As measured, CaCO3 (Pnma) has a = 5.742, b = 4.963, c = 7.968 Å (diffraction, on the paper's own axes) and a density of 2930 kg/m³, or 2.93 g/cm³ (orthorhombic, 298 K). When orthorhombic calcium carbonate (Pnma) is calculated with r2SCAN meta-GGA, the lattice constant a is 6.601 Å, the lattice constant b is 8.517 Å, the lattice constant c is 4.443 Å, the density is 2.662 g/cm³, the mean distance to the nearest neighbour is 1.504 Å and the mean distance from Ca to its 6 nearest neighbours is 2.368 Å. We ran EAM (force field) on tetragonal Ni₂Pt₃Fe (P4/mmm) and found that its volume is 12.7 Å³/atom. When the (010) surface of Ba2Sn (Pnma) (8.5 Å film) is calculated with DFT (PBE), the mean distance to the nearest neighbour is 3.421 Å, the distance between the film's outermost nuclei is 6.881 Å and the shortest distance between two atoms is 3.361 Å. We ran DFT (PBE) on the trigonal SnSiC₂ (11-20) surface (P3m1) (8.4 Å film) and found that its mean distance to the nearest neighbour is 1.956 Å, its distance between the film's outermost nuclei is 7.379 Å and its shortest distance between two atoms is 1.753 Å.